First-principles data

Crystal, Space group, Case, Method, Remark, Result, expt.
InSbSe3, R3m, -, DFT-LDA, -, E_f -0.4 eV atom⁻¹, -
GeSn5N8, #6, -, MACE-MPA-0 (machine-learned potential), -, lowest q = 0 optical phonon frequency ν_opt (minus sign if imaginary) -49.72 cm^-1, -
Au4GaSb, #146, -, GGA-PBEsol, -, V/N 19 Å³/atom, -
2H-CuInO2, #194, -, GW (G0W0@PBE), -, calculated bandgap 1.3 eV, -
Nb4TaN5, #166, -, SCAN, doubtful: it includes the strain energy of another functional's geometry, E_f -1.1 eV atom⁻¹, -
Al4Te2SeS, P3m1, -, PET-OMat-S+D3(BJ) (machine-learned potential), without LO-TO splitting, highest-frequency Γ mode without LO–TO splitting 451 cm^-1, -
ZnCdGeSiO6, R3, +2% uniaxial strain along [0001], HSE06@PBE, -, calculated bandgap 4.1 eV, -
SiSn, #164, -, GFN1-xTB (tight binding), without LO-TO splitting, highest-frequency Γ mode without LO–TO splitting 411 cm^-1, -
YScAl2As4, R-3m, -, PET-OMAD-S (machine-learned potential), -, E_f -0.8 eV atom⁻¹, -
MnCoNi6, P4/mmm, -0.8% biaxial strain in the (001) plane, GGA-PBEsol, -, (001) out-of-plane strain 0.885 %, -
InTe, P63/mmc, -0.8% uniaxial strain along [11-20], HSE06@PBE, -, calculated E_g (direct) 0.894 eV, "InTe (P63/mmc): band gap 2.1 eV (film, 1 layer, scanning tunnelling spectroscopy)"
C15 ScAl2, #227, -, PET-OMat-S (machine-learned potential), without LO-TO splitting, highest-frequency Γ mode without LO–TO splitting 461 cm^-1, -